DFT results

Task: estimate the r2SCAN+U+rVV10 result for Cr3Rb4Cl10 in I4/mmm.
Answer: average volume per atom 25.8 Å^3/atom

Q: What does r2SCAN give for SnAgF8 in C2?
A: The average volume per atom is 13.4 Å^3/atom.

Q: What does r2SCAN give for Ca2Pd2Ag in Immm?
A: The average volume per atom is 21.8 Å^3/atom.

Task: estimate the PBE result for Ge3Sb4O12 in R3.
Answer: average volume per atom 29.7 Å^3/atom

Q: What does r2SCAN+rVV10 give for monoclinic AgK2F4?
A: The average volume per atom is 17.3 Å^3/atom.
In the lab, AgK2F4 (Cmce) shows a volume of 17.95 Å³/atom (200 K, diffraction).

Task: estimate the r2SCAN+D4 result for Hg5O4F2 in P-1 (no spin).
Answer: average volume per atom 16.2 Å^3/atom

Task: estimate the r2SCAN+U+rVV10 result for Bi3Mn4O12(NO3) in P312.
Answer: average volume per atom 12.1 Å^3/atom

Q: What does r2SCAN give for NaSbB2O6 in R-3?
A: The average volume per atom is 10.7 Å^3/atom.

Task: estimate the r2SCAN+rVV10 result for rhombohedral Bi2Se3 in R-3m.
Answer: average volume per atom 29.1 Å^3/atom
When Bi2Se3 (R-3m) is measured, the volume is 28.38 Å³/atom (diffraction).

Task: estimate the r2SCAN result for Zn3Pt4Li in Pmmm.
Answer: average volume per atom 13.9 Å^3/atom

Q: What does r2SCAN+rVV10 give for PaI3 in P63/mmc?
A: The average volume per atom is 48.6 Å^3/atom.

Task: estimate the r2SCAN result for CaRb2H4 in I4/mmm.
Answer: average volume per atom 21.2 Å^3/atom
In the lab, it shows a volume of 21.57 Å³/atom (diffraction).

Q: What does r2SCAN+rVV10 give for Ti2CoO5 in Cmcm?
A: The average volume per atom is 11.3 Å^3/atom.

Q: What does r2SCAN give for Rb2P3 in Fmmm?
A: The average volume per atom is 32.2 Å^3/atom.
Experimentally, it has a volume of 31.77 Å³/atom (diffraction).

Q: What does PBE give for NaGaO2 in Pna21?
A: The average volume per atom is 13.7 Å^3/atom.
As measured, NaGaO2 (Pna21) has a volume of 13.12 Å³/atom (diffraction).

Q: What does r2SCAN give for YCoSi2 in Cmcm?
A: The average volume per atom is 15.9 Å^3/atom.

Task: estimate the r2SCAN+rVV10 result for LiH4BO4 in C2.
Answer: average volume per atom 7.3 Å^3/atom
In experiments on LiH4BO4 (Pbca), the volume is 7.80 Å³/atom (diffraction).

Q: What does r2SCAN give for Ag2Al4Te7 in C2?
A: The average volume per atom is 31.6 Å^3/atom.

Q: What does r2SCAN give for Ru4LaB4 in P42/n?
A: The average volume per atom is 12.7 Å^3/atom.
Measurements on Ru4LaB4 (P42/n) find a volume of 12.68 Å³/atom (diffraction).

Q: What does r2SCAN give for BaRh5Ge2Sb in Cmcm?
A: The average volume per atom is 18.8 Å^3/atom.

Q: What does r2SCAN+rVV10 give for RbMn3CrO8 in P2/m?
A: The average volume per atom is 14.6 Å^3/atom.

Task: estimate the r2SCAN result for LiLaC2N4 in I4/mcm.
Answer: average volume per atom 12.5 Å^3/atom

Q: What does r2SCAN give for KPO3 in Pnma?
A: The average volume per atom is 16.1 Å^3/atom.
As measured, it has a volume of 17.11 Å³/atom (diffraction).

Q: What does r2SCAN give for Na2S in I41/acd?
A: The average volume per atom is 21.9 Å^3/atom.
When Na2S (Fm-3m) is measured, the volume is 23.39 Å³/atom (diffraction).